{"formula": "Mo3Se8V", "sg": "Imm2", "xc": "r2SCAN+rVV10", "atomic volume [Å³ per atom]": 20.5}
{"formula": "C4Ge2Pb3Ta3", "sg": "P3m1", "xc": "rev-vdW-DF2", "enthalpy of formation [eV per atom]": 0.71}
{"formula": "hexagonal CW", "xc": "LDA", "enthalpy of formation [eV per atom]": -0.27, "observed": "formation enthalpy -41 kJ/mol (simple hexagonal metal sublattice, 298 K)"}
{"formula": "CrMg2O8Se", "sg": "Amm2", "xc": "CHGNet 0.3.0 (machine-learned potential)", "min. optical phonon freq. at Γ (imag. as negative) [1/cm]": 100.7}
{"formula": "K2TaNbO6", "sg": "P4mm", "xc": "PBE", "remark": "doubtful", "me* [m0]": 0.43}
{"formula": "InPS4", "sg": "I-4", "case": "under 1 GPa pressure", "xc": "PET-OMAD-S+D3(BJ) (machine-learned potential)", "atomic volume [Å³ per atom]": 21.5, "observed": "InPS4 (I-4) at ambient pressure: volume 23.87 Å³/atom (diffraction)"}
{"formula": "K3O8Ta", "sg": "I-42m", "case": "(001)-plane biaxial strain: +0.75%", "xc": "r2SCAN+D3(BJ)-ATM", "static dielectric constant": 9.5}
{"formula": "C3PbSi2", "sg": "Imm2", "case": "uniaxial [010] strain of +2.4%", "xc": "mBJ", "me* [m0]": 0.32}
{"formula": "rhombohedral BaTiO3", "sg": "R3m", "case": "-1.5% uniaxial strain along [0001], other dimensions held", "xc": "vdW-DF-cx", "calculated minimum direct band gap [eV]": 2.416, "observed": "unstrained BaTiO3 (tetragonal, P4mm): smallest direct gap 3.05 eV (single crystal, 298 K, from k^2 extrapolation, optical absorption edge)"}
{"formula": "MoS4Zr", "sg": "P-6m2", "case": "(0001)-plane biaxial strain: -0.8%", "xc": "LDA", "min. optical phonon freq. at Γ (imag. as negative) [1/cm]": 25.99}
{"formula": "Ge2Sn3SiN8", "sg": "Pm", "case": "+1.5% biaxial strain in the (100) plane", "xc": "revPBE+D3(BJ)", "calculated minimum direct band gap [eV]": 1.096}
{"formula": "PbSi6Sn", "sg": "P-42m", "xc": "MACE-MPA-0 (machine-learned potential)", "min. optical phonon freq. at Γ (imag. as negative) [1/cm]": 61.03}
{"formula": "Cl2IK3", "sg": "P-6m2", "xc": "LDA", "min. optical phonon freq. at Γ (imag. as negative) [1/cm]": 56.36, "mean electronic dielectric constant ε∞": 2.773}
{"formula": "ordered Ga0.5Al0.5N", "sg": "Pmn2_1", "xc": "PBE", "bulk elastic modulus [GPa]": 183}
{"formula": "HfN4Nb2Ta", "sg": "P2/m", "case": "under 10 GPa pressure", "xc": "LDA", "atomic volume [Å³ per atom]": 10.2}
{"formula": "half-Heusler BiLiMg", "sg": "F-43m", "xc": "PBEsol", "calculated minimum direct band gap [eV]": 0.486, "observed": "band gap 0.4 eV (antifluorite type)"}
{"formula": "AsBrNaY", "sg": "P4/mmm", "case": "(001)-plane biaxial strain: -1%", "xc": "CHGNet 0.3.0 (machine-learned potential)", "atomic volume [Å³ per atom]": 25.1}
{"formula": "PbSi4C4Sn", "sg": "P3m1", "case": "+0.8% biaxial strain in the (0001) plane", "xc": "rev-vdW-DF2", "εzz (z normal to the (0001) plane) [%]": -0.106}
{"formula": "NbSnTe4", "sg": "P3m1", "case": "(0001)-plane biaxial strain: -0.75%", "xc": "rVV10", "near-Fermi-level density of states (DOS, window half-width ≈ 0.2 eV) [states/eV per atom]": 0.884, "energy relative to the unstrained structure [meV per atom]": 0.739, "mean in-plane stress σ∥ (positive = tensile) [GPa]": -0.525}
{"formula": "AlGa5N6", "sg": "R3", "case": "(0001)-plane biaxial strain: -2.4%", "xc": "r2SCAN+rVV10", "calculated minimum direct band gap [eV]": 2.798}
{"formula": "Li2NiO4Zr", "sg": "C2/m", "case": "-2.4% strain along the [010] axis, no transverse cell relaxation", "xc": "PW91", "magnetic moment [μ_B/atom]": 0.25}
{"formula": "Ge3PbSe4", "sg": "Pm", "xc": "GW (G0W0@PBE)", "calculated electronic band gap [eV]": 0.87}
{"formula": "InGa2AlSe6", "sg": "R3", "case": "-1% uniaxial strain along [0001]", "xc": "PBEsol", "lattice parameter a [angstrom]": 6.590, "cell length c [angstrom]": 17.51, "mass density [g cm⁻³]": 5.713, "nearest-neighbor distance averaged over all atoms [angstrom]": 2.547, "minimum first-shell coordination distance d_min of Ga [angstrom]": 2.541, "longest Ga–X distance (X = first-shell neighbor) [angstrom]": 2.670}
{"formula": "AlSb", "sg": "P4/mmm", "xc": "MACE-MPA-0 (machine-learned potential)", "min. optical phonon freq. at Γ (imag. as negative) [1/cm]": 66.92}
{"formula": "PtSe4W", "sg": "P2/m", "xc": "LDA", "enthalpy of formation [eV per atom]": -0.15}
{"formula": "C2TiV", "sg": "P4/mmm", "xc": "PBE", "remark": "without LO-TO splitting", "highest-frequency Γ mode without LO–TO splitting [1/cm]": 669}
{"formula": "ordered Ga0.5Al0.5As", "sg": "P3m1", "xc": "WC", "calculated electronic band gap [eV]": 0.49}
{"formula": "Al8C3Sn3", "sg": "C2/m", "xc": "PBEsol", "calculated electronic band gap [eV]": 0.00}
{"formula": "Ba3N4O9Si6", "sg": "P3", "xc": "PBEsol", "calculated minimum direct band gap [eV]": 4.651}
{"formula": "ordered W0.5Mo0.5Se2", "sg": "P-6m2", "case": "(0001)-plane biaxial strain: +2.4%", "xc": "PBE+D3(BJ)", "directional harmonic mean hole mass ⟨1/mh*⟩⁻¹ [m0]": 0.757, "energy relative to the unstrained structure [meV per atom]": 15.07, "mean in-plane stress σ∥ (positive = tensile) [GPa]": 4.988}
{"formula": "ordered Zr0.25Ti0.75Si", "sg": "Cc", "case": "under biaxial strain of +1.5% in the (001) plane, other dimensions fixed", "xc": "PBE", "nearest-neighbor distance averaged over all atoms [angstrom]": 2.525, "minimum first-shell coordination distance d_min of Ti [angstrom]": 2.607, "longest Ti–X distance (X = first-shell neighbor) [angstrom]": 2.890}
{"formula": "AsIMg2", "sg": "P3m1", "case": "(10-10)-plane biaxial strain: -1.5%", "xc": "LDA", "calculated minimum direct band gap [eV]": 1.513}